DFT results

Formula  Symmetry  Case  Theory  Calculated band gap [eV]  lab value
LaAgCdP2  P3m1  -  HSE06 hybrid DFT  1.2  -
ZnRhIn2  P4/mmm  -  vdW-DF3-opt1  0.0  -
TiNiSi4  P4/mmm  +1.6% biaxial strain parallel to (100)  WC  0.0  -
half-Heusler TaIrGe  -  in the TaIrSi lattice  AK13  1.1  unstrained TaIrGe (cubic half-Heusler (LiAlSi-type), F-43m): band gap 1.64 eV (ceramic, 300 K, UV-vis diffuse reflectance)